First-principles data

With r2SCAN+U, we obtain for Bi$_3$LuO$_6$ [P2$_1$/m, no. 11] a bulk modulus of 41 GPa.
With DFT-r2SCAN, we obtain for SnCa$_4$As$_4$ [Cc, no. 9] a formation energy of -1.1 eV per atom.
With DFT-r2SCAN, we obtain for BeVTi$_{47}$Ge$_{47}$ [Pm, no. 6] a states at Fermi level of 0.244 per eV per atom.
With DFT-r2SCAN, we obtain for Fe$_3$CuSr$_4$O$_{12}$ [Im-3m, no. 229] a shear modulus of 92 GPa and a Young's modulus of 231 GPa.
With DFT-r2SCAN, we obtain for Sr$_7$Mn$_6$O$_{20}$ [Amm2, no. 38] a net magnetic moment of 0.0 μB per atom.
Experiment gives ZnMgO2 (alloy, P63mc) a band gap of 4.5 eV (film). With DFT-r2SCAN, we obtain for ZnMgO$_2$ [Fd-3m, no. 227] a computed least direct gap of 3.53 eV.
Calculations on Be$_2$LaKSi$_2$ [P-3m1, no. 164] with DFT-r2SCAN yield a bulk modulus of 47 GPa.
With r2SCAN+U, we obtain for NaY8Mn7O24 [P-1] a net magnetic moment of 0.7 μB per atom.
Calculations on V2W3O14 [R-3m] with r2SCAN+U+rVV10 yield a volume of 14 Å³ per atom.
With DFT-r2SCAN, we obtain for Co4GaGe5 [P-3m1] a net magnetic moment of 0.0 μB per atom.
With DFT-r2SCAN, we obtain for the (0001) surface of Pt$_2$Ti$_3$B$_4$ [P-3m1, no. 164] (slab: large) an adsorption energy of F by r2SCAN of 0.39 eV.
Calculations on nickel metasilicate [P2$_1$/c, no. 14] with DFT-r2SCAN yield a net magnetic moment of 0.0 μB per atom.
Calculations on HfZnN$_2$ [P3m1, no. 156] with DFT-HSE06 yield a computed least direct gap of 3.73 eV.
With r2SCAN+rVV10, we obtain for W$_2$MgN$_4$ [R-3m, no. 166] a bulk modulus of 170 GPa.
In experiments on TiO2 (anatase, I41/amd), the smallest direct gap is 3.5 eV. Calculations on titania [C2/m, no. 12] with r2SCAN+U yield a computed least direct gap of 3.22 eV.
Calculations on WNaS$_4$ [P1, no. 1] with r2SCAN+rVV10 yield an energy above competing phases of 44 meV/atom.
With DFT-r2SCAN, we obtain for Pt2CuSn4 [R-3m] a shear modulus of 34 GPa and a Young's modulus of 93 GPa.
Calculations on ZnIn2SiAs4 [I-4] with DD-r2SCANH with spin-orbit coupling yield an excess of the least direct gap over the band gap by DD-r2SCANH of 0.00 eV.
With r2SCAN+rVV10, against HSE06's band edges, we obtain for interstitial H in GaAlSb2 [I-42d] a defect's donor level, below the conduction-band bottom of 1.03 eV, a defect's acceptor level, above the valence-band top of 0.39 eV, a defect's deepest level, from the nearer band edge of 0.39 eV and a formation energy of interstitial H⁺ at the valence-band top of 1.51 eV.
With DFT-r2SCAN, we obtain for CrGa$_2$S$_4$ [I-4, no. 82] a bulk modulus of 44 GPa.
Calculations on Ni$_6$Co$_{14}$Li [P-3m1, no. 164] with DFT-r2SCAN yield a volume of 11 Å³ per atom.
Calculations on Rh$_2$Lu$_2$CaGeSi$_2$ [Cmcm, no. 63] with DFT-r2SCAN yield a formation energy of -0.9 eV per atom.
Calculations on the (010) surface of Sr2PaN3 [Fddd] with DFT-r2SCAN yield a surface energy of 0.7 J/m².
Calculations on the (110) surface of D03 WTa$_3$ [Fm-3m, no. 225] with RPBE yield an adsorption energy of O by RPBE of -2.22 eV.